Calculated properties

Q: What does DFT-HSE06 give for TaSb2 (space group I4/mmm, No. 139)?
A: The calculated Eg is 0.00 eV.
Experiment gives TaSb2 (C2/m) a band gap of 0 eV (a metal, no gap).

Q: What does r2SCAN50 give for MgTe (space group F-43m, No. 216)?
A: The calculated Eg is 5.53 eV.
Measurements on MgTe (F-43m) find a band gap of 3.6 eV.

Task: estimate the r2SCAN+SOC result for In3AsSb2 (space group P3m1, No. 156).
Answer: calculated Eg 0.00 eV

Task: estimate the DFT-HSE06 result for Mg2BeS3 (space group Cc, No. 9).
Answer: calculated Eg 4.39 eV

Q: What does r2SCAN+SOC give for ZrAuCu4 (space group F-43m, No. 216) (-0.8% biaxial strain in the (111) plane)?
A: The calculated Eg is 0.00 eV.

Q: What does DFT-r2SCAN give for Sc6AlN7 (space group Immm, No. 71) (+0.8% biaxial strain in the (001) plane)?
A: The calculated Eg is 0.54 eV.

Q: What does DFT-HSE06 give for Ru3TiAl2 (space group P-3m1, No. 164)?
A: The calculated Eg is 0.00 eV.

Task: estimate the DFT-HSE06 result for CaY2SnO6 (space group R3, No. 146) (+4.5% biaxial strain in the (10-10) plane, other dimensions held).
Answer: calculated Eg 4.77 eV

Q: What does DFT-HSE06 give for Ti2ZnSn (space group I4/mmm, No. 139)?
A: The calculated Eg is 0.00 eV.

Task: estimate the HISS result for Rb2HfBr4I2 (space group C2/m, No. 12) (-1.2% uniaxial strain along [010]).
Answer: calculated Eg 4.34 eV

Task: estimate the DFT-HSE06 result for ZnH4O2Br2 (space group C2/m, No. 12).
Answer: calculated Eg 4.83 eV

Q: What does HISS give for HfNi4 (space group I4/m, No. 87)?
A: The calculated Eg is 0.00 eV.

Task: estimate the DFT-HSE06 result for Mg3ZnO4 (space group C2/m, No. 12) (+1.5% biaxial strain in the (100) plane, other dimensions held).
Answer: calculated Eg 4.89 eV

Q: What does DFT-HSE06 give for MgPd5 (space group Cmmm, No. 65) (at 1.5 GPa)?
A: The calculated Eg is 0.00 eV.

Q: What does BEEF-vdW give for hexagonal LiO (space group P63/mmc, No. 194) (+2% biaxial strain in the (11-20) plane, other dimensions held)?
A: The calculated Eg is 2.04 eV.
In the lab, unstrained LiO (P63/mmc) shows an optical gap of 3.0 eV (powder, 295 K, UV/Vis diffuse reflectance).

Q: What does DFT-HSE06 give for KSrTlCl6 (space group P312, No. 149)?
A: The calculated Eg is 3.77 eV.